Computed values

When Mn2CuGe (P4/mmm) is calculated with r2SCAN (remark: without LO-TO splitting), the top optical phonon is 288 cm⁻¹. We ran PBEsol on MgB2SeS3 (Cm, #8) (+0.75% equibiaxial strain in (100)) (remark: without LO-TO splitting) and found that its top optical phonon is 770 cm⁻¹. We ran PBEsol on TiW2Pt (Ama2, #40) (remark: without LO-TO splitting) and found that its top optical phonon is 349 cm⁻¹. We ran PBEsol on TaP (I41md) (+1.6% biaxial strain in the (001) plane) (remark: without LO-TO splitting) and found that its top optical phonon is 404 cm⁻¹. Experiment gives unstrained TaP (I41md) a highest zone-centre phonon of 411 cm⁻¹ (single crystal, Raman at room temperature). We ran PBEsol on Ag4SiGeSe6 (Cm, #8) (at the lattice parameters of Ag4SiGeS6) (remark: without LO-TO splitting) and found that its top optical phonon is 485 cm⁻¹. When SrMgPt2Al (I-4m2, #119) is calculated with HSE06 (remark: without LO-TO splitting), the top optical phonon is 305 cm⁻¹. When PdSi (P4/nmm, #129) is calculated with PBEsol (remark: without LO-TO splitting), the top optical phonon is 357 cm⁻¹. We ran PBEsol on HfFe4Au (F-43m, #216) (remark: without LO-TO splitting) and found that its top optical phonon is 326 cm⁻¹. When BeCu2SnTe4 (I-4, #82) (-2.4% axial strain along [100] at fixed cross-section) is calculated with r2SCAN (remark: without LO-TO splitting), the top optical phonon is 440 cm⁻¹. We ran r2SCAN on Sr3Ca3CoCu2Al3 (Cm, #8) (remark: without LO-TO splitting) and found that its top optical phonon is 299 cm⁻¹. When La2Pd2GeAs (P-6m2, #187) (under 1 GPa pressure) is calculated with PET-OMAD-S (machine-learned potential) (remark: without LO-TO splitting), the top optical phonon is 207 cm⁻¹. We ran LDA on chalcopyrite ZnSnP2 (I-42d, #122) (-0.8% [001] uniaxial strain) (remark: without LO-TO splitting) and found that its top optical phonon is 362 cm⁻¹.